Computed values

crystal	space group	system	experimental value	functional	remark	volume [Å³ per atom]
LuSi2NbO8	No. 119	-3% isotropic strain within the (001) plane	-	LDA	-	10.2
HfTi2SiO8	Pm	-	-	r2SCAN	-	10.3
FeBNP	No. 187	-	-	rev-vdW-DF2	not the ground state	11.7
akimotoite (MgSiO3)	-	-1.5% isotropic strain within the (0001) plane	unstrained MgSiO3 (R-3): volume = 8.75 Å³/atom (diffraction)	PBE	-	8.8